Benchmark for Nb2SiTe4 (P21/c)

Band gap: calculated: r2SCAN meta-GGA 0.22 eV; rev-vdW-DF2 0.11 eV; HSE06 hybrid DFT 0.35 eV; DFT (PBE) 0.25 eV; r²SCAN+rVV10 0.16 eV | lab: 0.39 eV (monoclinic layered, 77 K, scanning tunnelling spectroscopy)